Computed values

As2Te2Se in R-3m / HSE / calculated band gap: 0.8 eV; vs observed: As2Te2Se (amorphous): optical gap 1.2 eV (absorption gap extrapolated to 0 K)
hexagonal ZnIn2S4 in P-3m1 / DD-r2SCANH with spin-orbit coupling / calculated band gap: 1.4 eV; vs observed: ZnIn2S4 (phase not stated): band gap 2.6 eV (single crystal, photoelectric measurements)
WO3 in Pbcm / HSE / calculated band gap: 2.7 eV; vs observed: WO3 (P21/c): band gap 2.8 eV (n-type)
PbHfO3 in R-3 / HSE / calculated band gap: 4.1 eV; vs observed: PbHfO3 (perovskite, Pbam): band gap 3.4 eV (optical measurement)
Nb4Be2C5 in P-3m1 / r²SCAN / calculated band gap: 0.0 eV
Zr6Ta2O17 in Ima2 / HSE / calculated band gap: 4.3 eV
CaAl9Bi2Sb7Te in R3m / HSE / calculated band gap: 1.1 eV
KLaAlNbO6 in F-43m / DD-r2SCANH with spin-orbit coupling / calculated band gap: 5.1 eV
Dy2S3 in R-3c / HSE (remark: 4f levels left out) / calculated band gap: 3.4 eV; vs observed: Dy2S3 (Th3P4 type, I-43d): optical gap 3.0 eV (approximate absorption edge, composition near Dy2S3)
HgSbO3 in P4_12_12 / HSE / calculated band gap: 2.6 eV
HfSn(BO3)2 in P-1 / HSE / calculated band gap: 5.0 eV
Hg2MoO4 in P2/c / HSE / calculated band gap: 3.0 eV